At the SevenNet-l3i5 (machine-learned potential) level, the monoclinic WTi<sub>5</sub>C<sub>6</sub>(100) surface in No. 12 (19.2 Å thick layer) shows a surface energy σ of 1.83 J/m^2.
According to optB86b-vdW, the pyrite-type PdSe<sub>2</sub>(010) surface (12.5 Å thick layer) has a work function φ of 5.11 eV. Experiment gives PdSe2 (puckered pentagonal layered, Pbca) a work function of 4.88 eV (film, 20 layers, Kelvin probe force microscopy).
At the DFT-PBE level, PtSi4 in P4/nbm shows a density of states N(E) averaged over approximately E<sub>F</sub> ± 0.4 eV of 0.331 states/eV per atom.
According to DFT-PBE, the (010) surface of In2AlPAs2 in Cm (4.1 Å film) has an E<sub>vac</sub> − E<sub>CBM</sub> of 3.48 eV.
According to DFT-r2SCAN, neutral Sr<sub>Al</sub> in trigonal SrAl<sub>2</sub>Si<sub>2</sub> in No. 164 (simulation box of 45 atoms) has a density of states N(E) averaged over approximately E<sub>F</sub> ± 0.4 eV of 0.141 states/eV per atom.
At the DFT (LDA) level, a sheet of Hf2ZrS6 in R-3 (1 layer) shows a calculated E<sub>g</sub> (direct) of 1.596 eV.
According to DFT-PBEsol, the orthorhombic LiSrSb(010) surface in No. 62 (4.7 Å thick layer) has an E<sub>vac</sub> − E<sub>CBM</sub> of 2.48 eV.
At the rSCAN level, the CsCl-type CsI(110) surface in No. 221 (12.7 Å thick layer) shows an ionization energy of 5.21 eV. In the lab, CsI (Pm-3m) shows an ionisation energy of 6.4 eV (photoemission threshold).
At the DFT-PBE level, the cubic LaO(110) surface in No. 225 (3.6 Å thick layer) (remark: doubtful: it includes the strain energy of another functional's geometry) shows a surface energy σ of 1.17 J/m^2.
At the PBE+D3(BJ) level, a two-dimensional crystal of trigonal TlGaS<sub>2</sub> in No. 156 (thickness 1 layer) shows an E<sub>f</sub> of -0.33 eV/atom.
At the DFT-PBEsol level, orthorhombic Al<sub>5</sub>InAs<sub>4</sub>Sb<sub>2</sub> in No. 21 shows a cell volume per atom of 25.8 A^3/atom.
According to DFT-PBEsol, the (110) surface of PdIn in Pm-3m (13.8 Å film) has a density of states N(E) averaged over approximately E<sub>F</sub> ± 0.2 eV of 0.417 states/eV per atom.
At the DFT (LDA) level, tetragonal Ni<sub>3</sub>AgIn<sub>8</sub> in No. 89 shows a calculated electronic band gap of 0.00 eV.
According to PBE+D3(BJ), a two-dimensional crystal of monoclinic HfTiS<sub>2</sub>Se<sub>2</sub> in No. 6 (thickness 1 layer) (remark: doubtful) has a density of states N(E) averaged over approximately E<sub>F</sub> ± 0.2 eV of 0.125 states/eV per atom.
According to PW91, hexagonal ordered Zr<sub>0.5</sub>Ti<sub>0.5</sub>N in No. 187 has a density of states N(E) averaged over approximately E<sub>F</sub> ± 0.2 eV of 0.276 states/eV per atom.
According to DFT-PBE, orthorhombic Nb<sub>2</sub>W<sub>4</sub>Mo in No. 42 has a cell parameter a of 3.206 Å, a length of lattice vector b of 4.541 Å, a cell length c of 31.85 Å, a density of 14.57 g cm⁻³, a mean nearest-neighbour (NN) spacing of 2.747 Å and a mean Mo–neighbor distance (14 nearest neighbors) of 2.958 Å.
According to DFT (LDA), a sheet of Sn2Ge6S3Se5 in Pm (1 layer) has an E<sub>f</sub> of -0.24 eV/atom.
According to rev-vdW-DF2, the monoclinic ordered W<sub>0.25</sub>Mo<sub>0.75</sub>(100) surface in No. 12 (8.9 Å thick layer) has a work function φ of 4.99 eV.
At the PW91 level, GaAlNAs in P3m1 shows a density of states N(E) averaged over approximately E<sub>F</sub> ± 0.2 eV of 0.144 states/eV per atom.
According to DFT-PBE, the monoclinic FeCoNi(001) surface in No. 10 (18.2 Å thick layer) has a work function φ of 4.99 eV.
At the DFT-PBE level, the β-NaFeO2-type MgSiN<sub>2</sub>(010) surface (6.5 Å thick layer) shows a surface energy σ of 1.89 J/m^2.
At the MACE-MPA-0 (machine-learned potential) level, a neutral C-on-Si antisite (site 3 of 3) in V2Si3C5 in P3m1 (40-atom cell, from the pure elements) shows a defect formation energy of 3.93 eV.
According to DFT-PBEsol, the θ-Al<sub>2</sub>O<sub>3</sub>(100) surface in No. 12 (11.5 Å thick layer) has a calculated electronic band gap of 4.38 eV. In experiments on bulk Al2O3 (θ, C2/m), the band gap is 7.4 eV.
According to vdW-DF-cx, monoclinic TaWS<sub>4</sub> in No. 8 has a density of states N(E) averaged over approximately E<sub>F</sub> ± 0.2 eV of 0.409 states/eV per atom.